formula & space group & system & method & mean atomic volume [A^3/atom] & experimental value \\
\hline
In$_{3}$GaTe$_{2}$Se$_{2}$ & F222, No. 22 & 3 GPa & r2SCAN & 27.1 & - \\
NbO2 & I41/amd & - & MACE-MPA-0 (machine-learned potential) & 12.8 & NbO2 (I41/a): volume = 11.59 Å³/atom (diffraction) \\
AgCdVO$_{4}$ & Pnma, No. 62 & - & SevenNet-0 (machine-learned potential) & 14.1 & volume = 13.29 Å³/atom (diffraction) \\
CdSbSnCl & Pmmn & - & PBEsol & 26.1 & - \\
Fe$_{3}$Co$_{2}$ & I4/mmm, No. 139 & - & MEAM (force field) & 11.7 & - \\
4H-SiC & P6$_{3}$mc, No. 186 & - & MS2 & 10.4 & SiC (R3m): volume = 10.35 Å³/atom (diffraction) \\
LiBiTi$_{2}$O$_{6}$ & R3, No. 146 & (0001) biaxial strain, ε = +2% & r2SCAN & 11.8 & - \\
InGaPAs & R3m & +1.2% biaxial strain in the (0001) plane & r2SCAN & 24.7 & - \\
Hf$_{3}$SnO$_{8}$ & P4/mmm, No. 123 & - & r2SCAN & 10.8 & - \\
Ge$_{3}$Sc$_{2}$Se$_{3}$Te$_{3}$ & C2/m, No. 12 & 1.5 GPa & MACE-MPA-0 (machine-learned potential) & 25.4 & - \\
rhombohedral BaTiO$_{3}$ & R3m, No. 160 & - & PBEsol & 12.8 & volume = 12.84 Å³/atom (diffraction) \\
V$_{2}$CoNiSi$_{2}$ & R3m, No. 160 & - & PBEsol & 13.0 & - \\